{"formula": "ordered Mg0.2Cd0.8O", "sg": "I4/m", "case": "+2% uniaxial strain along [100]", "xc": "HSE06", "length of lattice vector c [Å]": 4.605, "density [g/cm^3]": 7.325, "average nearest-neighbor distance [Å]": 2.231, "minimum first-shell coordination distance d_min of Mg [Å]": 2.152, "longest Mg bond length in the first coordination shell [Å]": 2.302, "⟨ε⊥⟩ [%]": -0.634}
{"formula": "C6H10N2O4", "sg": "Ibam", "xc": "r2SCAN+D3(BJ)", "remark": "doubtful: two programs disagree under rVV10", "length of lattice vector c [Å]": 6.768, "observed": "a = 8.251, b = 12.409, c = 7.026 Å (single crystal, 293 K, single-crystal X-ray diffraction, on the paper's own axes)"}
{"formula": "AuScSe2", "sg": "P3m1", "xc": "PBEsol", "remark": "doubtful", "length of lattice vector c [Å]": 6.630, "average Au-site bond length (4 nearest neighbors) [Å]": 2.603}
{"formula": "HfV2C2", "sg": "R-3m", "case": "-1.5% uniaxial strain along [11-20]", "xc": "r²SCAN", "length of lattice vector c [Å]": 21.63, "density [g/cm^3]": 8.806, "average nearest-neighbor distance [Å]": 2.075, "minimum first-shell coordination distance d_min of V [Å]": 2.025, "longest V bond length in the first coordination shell [Å]": 2.043, "⟨ε⊥⟩ [%]": 0.311}
{"formula": "C14 TaCo2", "case": "+3.6% biaxial strain in the (10-10) plane", "xc": "r²SCAN", "length of lattice vector c [Å]": 7.984, "density [g/cm^3]": 12.82, "average nearest-neighbor distance [Å]": 2.462, "minimum first-shell coordination distance d_min of Co [Å]": 2.321, "longest Co bond length in the first coordination shell [Å]": 2.453, "strain perpendicular to the (10-10) plane [%]": -2.637, "observed": "unstrained TaCo2 (C14, P63/mmc): a = 4.838, c = 7.835 Å; unstrained TaCo2 (α, MgZn2 type, P63/mmc): density = 12.73 g/cm³ (X-ray density, X-ray diffraction)"}
{"formula": "RuBi4Br2", "sg": "I4/m", "case": "+3% biaxial strain in the (110) plane", "xc": "r2SCAN+D3(BJ)", "length of lattice vector c [Å]": 6.987, "average nearest-neighbor distance [Å]": 2.879, "minimum first-shell coordination distance d_min of Ru [Å]": 2.768, "longest Ru bond length in the first coordination shell [Å]": 2.947}
{"formula": "ordered GaTe0.5Se0.5", "sg": "P63mc", "case": "-0.8% biaxial strain in the (0001) plane", "xc": "r2SCAN+D3(BJ)", "remark": "doubtful", "length of lattice vector c [Å]": 16.57}
{"formula": "ordered Hf0.5Ti0.5Zr2In2", "sg": "P4/m", "xc": "r²SCAN", "remark": "doubtful", "length of lattice vector c [Å]": 3.930}
{"formula": "Ca2OsBiO6", "sg": "R-3", "xc": "HSE06", "remark": "doubtful: two programs disagree under PBEsol", "length of lattice vector c [Å]": 13.91}
{"formula": "cesium lead tribromide", "sg": "P4/mbm", "case": "-2% uniaxial strain along [100]", "xc": "HSE06", "length of lattice vector c [Å]": 6.046, "density [g/cm^3]": 4.692, "average nearest-neighbor distance [Å]": 3.151, "minimum first-shell coordination distance d_min of Pb [Å]": 2.999, "longest Pb bond length in the first coordination shell [Å]": 3.023, "⟨ε⊥⟩ [%]": 0.710, "observed": "unstrained CsPbBr3 (orthorhombic, Pnma): density = 4.87 g/cm³ (300 K)"}
{"formula": "In2Au2Sn3", "sg": "I4/mmm", "case": "+1% uniaxial strain along [010]", "xc": "PBEsol", "length of lattice vector c [Å]": 29.38, "density [g/cm^3]": 10.10, "average nearest-neighbor distance [Å]": 3.061, "minimum first-shell coordination distance d_min of In [Å]": 2.952, "longest In bond length in the first coordination shell [Å]": 3.727}
{"formula": "bismuth oxyselenide", "sg": "I4/mmm", "case": "+1.5% uniaxial strain along [100]", "xc": "HSE06", "length of lattice vector c [Å]": 12.21, "density [g/cm^3]": 9.496, "average nearest-neighbor distance [Å]": 2.500, "minimum first-shell coordination distance d_min of Se [Å]": 3.292, "longest Se bond length in the first coordination shell [Å]": 3.933, "⟨ε⊥⟩ [%]": -0.444, "observed": "unstrained Bi2O2Se (tetragonal layered, I4/mmm): a = 3.88, c = 12.16 Å"}
{"formula": "BaCa2NP", "sg": "P4/mmm", "xc": "r²SCAN", "remark": "doubtful", "length of lattice vector c [Å]": 5.338, "average Ba-site bond length (2 nearest neighbors) [Å]": 2.669}
{"formula": "Eu2PBr", "sg": "R-3m", "case": "+1% uniaxial strain along [11-20]", "xc": "PBEsol", "length of lattice vector c [Å]": 20.82, "density [g/cm^3]": 6.464, "average nearest-neighbor distance [Å]": 2.923, "minimum first-shell coordination distance d_min of Br [Å]": 3.114, "longest Br bond length in the first coordination shell [Å]": 3.122, "⟨ε⊥⟩ [%]": -0.302, "observed": "unstrained Eu2PBr (R-3m): a = 4.385, c = 21.9 Å (diffraction)"}
{"formula": "Mg3VNi4", "sg": "R-3m", "case": "-2.4% uniaxial strain along [11-20]", "xc": "r²SCAN", "length of lattice vector c [Å]": 20.66, "density [g/cm^3]": 5.707, "average nearest-neighbor distance [Å]": 2.478, "minimum first-shell coordination distance d_min of Ni [Å]": 2.417, "longest Ni bond length in the first coordination shell [Å]": 3.024, "⟨ε⊥⟩ [%]": 0.818}
{"formula": "RuIn3", "sg": "P42/mnm", "case": "-0.8% uniaxial strain along [100]", "xc": "HSE06", "length of lattice vector c [Å]": 7.294, "density [g/cm^3]": 8.318, "average nearest-neighbor distance [Å]": 2.658, "minimum first-shell coordination distance d_min of In [Å]": 2.635, "longest In bond length in the first coordination shell [Å]": 2.784, "⟨ε⊥⟩ [%]": 0.259, "observed": "unstrained RuIn3 (P42/mnm): a = 6.995, c = 7.236 Å (powder X-ray diffraction)"}
{"formula": "Al3B4N7", "sg": "R3m", "case": "-0.5% uniaxial strain along [11-20]", "xc": "r²SCAN", "length of lattice vector c [Å]": 48.27, "density [g/cm^3]": 3.365, "average nearest-neighbor distance [Å]": 1.617, "minimum first-shell coordination distance d_min of B [Å]": 1.520, "longest B bond length in the first coordination shell [Å]": 1.717, "⟨ε⊥⟩ [%]": 0.116}
{"formula": "LaCmBr3Cl3", "sg": "P-6", "case": "-3% uniaxial strain along [11-20]", "xc": "PBEsol", "length of lattice vector c [Å]": 4.356, "density [g/cm^3]": 5.726, "average nearest-neighbor distance [Å]": 2.924, "minimum first-shell coordination distance d_min of La [Å]": 2.897, "longest La bond length in the first coordination shell [Å]": 3.076, "⟨ε⊥⟩ [%]": 0.808}
{"formula": "TaNb3Mo3Al", "sg": "R3", "case": "+1.5% biaxial strain in the (11-20) plane", "xc": "r²SCAN", "length of lattice vector c [Å]": 9.005, "density [g/cm^3]": 9.414, "average nearest-neighbor distance [Å]": 2.631, "minimum first-shell coordination distance d_min of Mo [Å]": 2.549, "longest Mo bond length in the first coordination shell [Å]": 3.211, "strain perpendicular to the (11-20) plane [%]": -1.314}
{"formula": "PtN2O2", "sg": "R-3m", "xc": "r2SCAN+D3(BJ)", "remark": "doubtful: two programs disagree under rev-vdW-DF2", "length of lattice vector c [Å]": 23.55}
{"formula": "tetragonal LaVO4", "sg": "I41/amd", "case": "+1% uniaxial strain along [100]", "xc": "r²SCAN", "length of lattice vector c [Å]": 6.534, "density [g/cm^3]": 4.592, "average nearest-neighbor distance [Å]": 1.842, "minimum first-shell coordination distance d_min of O [Å]": 1.716, "longest O bond length in the first coordination shell [Å]": 1.718, "⟨ε⊥⟩ [%]": -0.160, "observed": "unstrained LaVO4 (I41/amd): a = 7.457, c = 6.548 Å (powder)"}
{"formula": "In3Se4", "sg": "R-3m", "case": "-2.4% uniaxial strain along [1-100]", "xc": "r2SCAN+D3(BJ)", "length of lattice vector c [Å]": 38.55, "density [g/cm^3]": 6.275, "average nearest-neighbor distance [Å]": 2.703, "minimum first-shell coordination distance d_min of In [Å]": 2.631, "longest In bond length in the first coordination shell [Å]": 2.828, "⟨ε⊥⟩ [%]": 0.744, "observed": "unstrained In3Se4 (layered rhombohedral, R-3m): a = 3.964, c = 39.59 Å"}
{"formula": "CuBiS2", "sg": "I-42d", "xc": "r²SCAN", "remark": "doubtful", "length of lattice vector c [Å]": 11.29}
{"formula": "Ti2InN", "sg": "R3m", "case": "-1.5% biaxial strain in the (11-20) plane", "xc": "r²SCAN", "length of lattice vector c [Å]": 20.88, "density [g/cm^3]": 6.625, "average nearest-neighbor distance [Å]": 2.286, "minimum first-shell coordination distance d_min of In [Å]": 2.937, "longest In bond length in the first coordination shell [Å]": 3.094, "strain perpendicular to the (11-20) plane [%]": 0.993, "observed": "unstrained Ti2InN (hexagonal, P63/mmc): density = 6.54 g/cm³ (X-ray density)"}